DFT results

At the HSE06@PBE level, Ag2TaNbO6 [R3] shows a theoretical band gap of 3.65 eV. At the DFT (r2SCAN) level, CsCl-type CsAu [Pm-3m] shows a theoretical band gap of 1.31 eV. In the lab, it shows a band gap of 2.5 eV. At the DFT-PBEsol level, monoclinic ordered Sn0.25Ge0.25Si0.5O2 [Pm] (biaxial ε∥ = +0.75%, (001) plane) shows a theoretical band gap of 2.21 eV. According to PBE+D3(BJ), monoclinic BiSb3Se4Te2 [Pm] (biaxial ε∥ = +2.4%, (001) plane) has a theoretical band gap of 0.19 eV.